Calculated properties

Crystal  Space group  Case  experiment  Functional  Remark  Maximum local spin moment [μB]
Mn2STe  P-6m2  -  -  DFT (PBE)  -  3.927
lithium nickel fluoride LiNi<sub>5</sub>F<sub>12</sub>  Cmmm, orthorhombic  -  -  r2SCAN meta-GGA  -  1.960
rubidium copper cobalt fluoride Rb<sub>2</sub>CuCoF<sub>6</sub>  C2/m, monoclinic  -  -  PBE+U  -  2.830
MnGeO<sub>3</sub>  R3c, rhombohedral  under 7.5 GPa pressure  MnGeO3 (orthorhombic, Pbca) at ambient pressure: ordered moment 4.27 μB (for Mn, 1.1 K, Mn II site)  DFT (PBEsol)  not the ground state  4.324
calcium manganese antimonide CaMn<sub>2</sub>Sb<sub>2</sub>  P-3m1, trigonal  -  ordered moment 3.46 μB (for Mn, neutron diffraction)  DFT (PBEsol)  -  3.538
ScZn3CrO6  R3m  -  -  r2SCAN meta-GGA  -  2.900
hafnium titanium tantalum oxide HfTi<sub>2</sub>TaO<sub>8</sub>  Cmmm, orthorhombic  -  -  r2SCAN meta-GGA  -  0.439
SrCoZn2Al2  Pmma  -  -  DFT (PBE)  -  0.000
La2VFe16  R3m  -  -  DFT (PBE)  -  2.460
VMoO5  P4/n  +3.6% shear strain between [001] and [110]  unstrained VMoO5 (P4/n): ordered moment 0.41 μB (for V, 2 K, neutron powder diffraction)  rSCAN  -  0.962
iron nickel fluoride FeNiF<sub>4</sub>  Cmmm, orthorhombic  -  -  HSEsol  -  3.446
indium vanadium oxide InVO<sub>3</sub>  Pnma, orthorhombic  at the lattice parameters of InCrO<sub>3</sub>  -  HSE06 hybrid DFT  -  1.517